DFT results

We ran r²SCAN+rVV10 on tetragonal Cd4TeSe2S (space group I-42m) and found that its frequency of the highest optical mode at q = 0 neglecting LO–TO splitting is 270 1/cm, its strength of the most intense infrared absorption line normalised to the summed strength of all lines is 27 %, its I_IR of the most intense line is 417 km/mol per formula unit and its total integrated infrared absorption intensity per unit volume is 6.79 km/mol per Å³.
When YPO4 (I41/amd) is measured, the highest zone-centre phonon is 1058 cm⁻¹ (Raman). When hexagonal YPO4 (space group P6_422) is calculated with DFT (r2SCAN), the frequency of the highest optical mode at q = 0 neglecting LO–TO splitting is 1133 1/cm, the fraction of the full-spectrum IR intensity in the strongest line between 770 and 1250 cm⁻¹ is 39 %, the integrated molar absorption coefficient of the strongest IR line from 770 to 1250 cm⁻¹ is 1787 km/mol per formula unit, the total IR intensity per unit volume between 770 and 1250 cm⁻¹ is 34.09 km/mol per Å³ and the frequency of the strongest IR mode between 770 and 1250 cm⁻¹ is 1020 1/cm.